{"compound": "Al5P2As2Sb(010)", "space_group": "Cm", "system": "8.0 Å thick layer", "method": "PET-OMAD-S (machine-learned potential)", "surface energy [J/m²]": 0.78}
{"compound": "WPt8", "space_group": "I4/mmm", "method": "DFT (PBEsol)", "remark": "without LO-TO splitting", "highest zone-center phonon [cm⁻¹]": 185}
{"compound": "MgNi2O5", "space_group": "C2221", "system": "neutral O vacancy (next to 2 Mg and 2 Ni), 32-atom cell", "method": "DFT (r2SCAN)", "mean outward shift of the defect site's first shell of neighbours [Å]": 0.030, "largest shift of a host atom [Å]": 0.616}
{"compound": "InGa3N2As2", "space_group": "P3m1", "system": "neutral arsenic vacancy (next to 3 Ga and 1 In), periodic cell with 32 atoms", "method": "DFT (r2SCAN)", "remark": "doubtful", "net spin moment of the cell [μB]": 0.222, "largest spin moment on one atom [μB]": 0.023}
{"compound": "SrO2", "space_group": "Immm", "system": "(100) surface, 6.3 Å film", "method": "HISS", "ionization energy [eV]": 4.53}
{"compound": "RbAlC2O6", "space_group": "R-3", "system": "aluminum-site cobalt, 1/4 substitution", "method": "r2SCAN+rVV10", "net spin moment of the cell [μB]": 4, "largest spin moment on one atom [μB]": 3.066}
{"compound": "Sc3Si5", "space_group": "P1", "system": "neutral silicon vacancy (8-fold site), 32-atom simulation cell, Si-rich chemical potentials", "method": "SCAN+rVV10", "remark": "doubtful: it includes the strain energy of another functional's geometry", "formation energy [eV]": 0.88}
{"compound": "KReO4", "space_group": "I41/a", "method": "optB86b-vdW", "computed widest gap near the Fermi level [eV]": 4.174, "computed gap between filled and empty levels [eV]": 4.174}
{"compound": "Ti4Pd", "space_group": "I4/mmm", "system": "titanium-site tungsten (next to 1 Pd and 13 Ti), 1/20 substitution", "method": "mBEEF", "remark": "doubtful: it includes the strain energy of another functional's geometry", "substitution energy [eV]": -0.32}
{"compound": "CuAlSe2", "space_group": "C2", "method": "rVV10", "volume [Å³ per atom]": 21.9, "experiment": "CuAlSe2 (I-42d): volume 21.54 Å³/atom (diffraction)"}
{"compound": "Sr3Mg2Al4(110)", "space_group": "C2/m", "system": "8.8 Å thick layer", "method": "DFT (r2SCAN)", "density of states within about 0.2 eV of the Fermi level [states/eV per atom]": 0.533}
{"compound": "MgRuIrGe", "space_group": "F-43m", "system": "magnesium-site tin, 1/8 substitution", "method": "DFT (PBEsol)", "density of states within about 0.4 eV of the Fermi level [states/eV per atom]": 0.315}
{"compound": "Co3Zn2Ge2", "space_group": "R-3m", "system": "cobalt-site rhodium (11-fold site), 1/12 substitution", "method": "hybrid DFT (HSE06)", "density of states within about 0.4 eV of the Fermi level [states/eV per atom]": 0.378}
{"compound": "Ti2CrPt2CuAl2", "space_group": "P-4m2", "system": "Zr substituting for Ti, 1 in 8", "method": "DFT (r2SCAN)", "density of states within about 0.4 eV of the Fermi level [states/eV per atom]": 0.452}
{"compound": "Sc3AuO6(100)", "space_group": "P-1", "system": "12.7 Å thick layer", "method": "hybrid DFT (HSE06)", "ionization energy [eV]": 6.61}
{"compound": "TaRh2Zn", "space_group": "I4/mmm", "system": "rhodium-site platinum, 1/16 substitution", "method": "DFT (PBEsol)", "density of states within about 0.4 eV of the Fermi level [states/eV per atom]": 0.340}
{"compound": "A15 Mo3Si", "method": "hybrid DFT (HSE06)", "formation energy [eV per atom]": -0.34, "experiment": "formation enthalpy -125.2 kJ/mol (single crystal, 298 K)"}
{"compound": "NiC2N2S2", "space_group": "C2/m", "system": "nickel-site platinum, 1/4 substitution", "method": "PBEsol+DMFT", "largest lasting moment of a d shell in the paramagnet [μB]": 1.762, "largest instantaneous moment of a d shell [μB]": 1.844}
{"compound": "Mn2ReCdGe2", "space_group": "Cccm", "method": "r2SCAN+rVV10", "formation energy [eV per atom]": 0.09}
{"compound": "Ti3MoPt", "space_group": "Cmcm", "method": "DFT (PBEsol)", "formation energy [eV per atom]": -0.55}
{"compound": "ZrS", "space_group": "P4/nmm", "system": "zirconium-site tungsten, 12.5% W-doped", "method": "DFT (r2SCAN)", "density of states within about 0.4 eV of the Fermi level [states/eV per atom]": 0.406}
{"compound": "Ga2Al2Te5Se", "space_group": "P1", "method": "hybrid DFT (HSE06)", "formation energy [eV per atom]": -0.54}
{"compound": "Sc4Ir2In", "space_group": "R-3m", "system": "neutral scandium vacancy (10-fold site), periodic cell with 49 atoms", "method": "hybrid DFT (HSE06)", "density of states within about 0.4 eV of the Fermi level [states/eV per atom]": 0.464}
{"compound": "CsRb2IrO4", "space_group": "I-4m2", "system": "oxygen-site sulfur, 1/16 substitution", "method": "GW (G₀W₀@r2SCAN)", "computed widest gap near the Fermi level [eV]": 2.021, "computed gap between filled and empty levels [eV]": 2.021}